Computed values

Q: What does PBE+D3 give for Eu2W3O12 (space group C2/c, No. 15) (remark: D3 may have made this false)?
A: The formation energy per atom is -2.46 eV atom⁻¹.

Task: estimate the HSEsol result for K2NiF4-type Sr2RuO4.
Answer: average volume per atom 13.2 Å³/atom
Experimentally, Sr2RuO4 (I4/mmm) has a volume of 13.63 Å³/atom (295 K, diffraction).

Task: estimate the r2SCAN+rVV10 result for wolframite-type NiWO4 (remark: in its own antiferromagnetic order).
Answer: magnetization M 0.00 μB per atom

Q: What does rVV10 give for alpha-Mg3Bi2 (space group P-3m1)?
A: The average volume per atom is 29.0 Å³/atom.

Q: What does r2SCAN with independent particles and HSE06's gap, where absorption reaches 1 per μm give for Li(H2SeO3)(HSeO3) (space group Pc, No. 7) (with r2SCAN cell and atomic positions) (remark: by direct transitions alone, 0.15 eV above the indirect gap)?
A: The theoretical E_g,opt is 6.01 eV.
When Li(H2SeO3)(HSeO3) (Pc) is measured, the optical gap is 4.9 eV (single crystal, 293 K, optical absorption edge).

Q: What does vdW-DF3-opt2 give for B2 RuAl (space group Pm-3m)?
A: The formation energy per atom is -0.63 eV atom⁻¹.
In the lab, it shows a formation enthalpy of -120 kJ/mol, or -0.64 eV/atom.

Task: estimate the rVV10 result for rock-salt CaSe (space group Fm-3m, No. 225).
Answer: average volume per atom 26.4 Å³/atom

Q: What does r2SCAN+D4 give for B2 YMg?
A: The elastic constant C33 is 59.8 GPa, the elastic constant C44 is 44.4 GPa and the elastic constant C66 is 44.4 GPa.
Measurements on it find a C44 of 39 GPa.

Task: estimate the r2SCAN+D4 result for Cs2AgInCl6 double perovskite (space group Fm-3m).
Answer: average volume per atom 28.7 Å³/atom
When Cs2AgInCl6 (Fm-3m) is measured, the volume is 28.68 Å³/atom (213 K, diffraction).

Q: What does revPBE give for YbAs (space group Fm-3m)?
A: The G (polycrystalline average) is 26.8 GPa, the polycrystalline Young's modulus E is 68.9 GPa, the isotropic transverse contraction ratio is 0.286, the elastic constant C11 is 130 GPa, the elastic constant C12 is 15.7 GPa and the elastic constant C13 is 15.7 GPa.
As measured, it has a C11 of 250.5 GPa (NaCl structure, single crystal, Brillouin scattering) and a C12 of 147.8 GPa (NaCl structure, single crystal, Brillouin scattering).

Task: estimate the revPBE+D3 result for Mn7SiO12 (space group I41/acd) (remark: D3 may have made this false; in its own antiferromagnetic order).
Answer: magnetization M 0.00 μB per atom

Q: What does LDA give for orthorhombic BaH2?
A: The lattice constant a is 6.525 Å, the lattice constant b is 4.077 Å and the lattice constant c is 7.635 Å.
Experimentally, it has a = 6.782, b = 4.16, c = 7.843 Å (orthorhombic cotunnite-type, 298 K, Pnma setting, neutron powder diffraction, on the paper's own axes).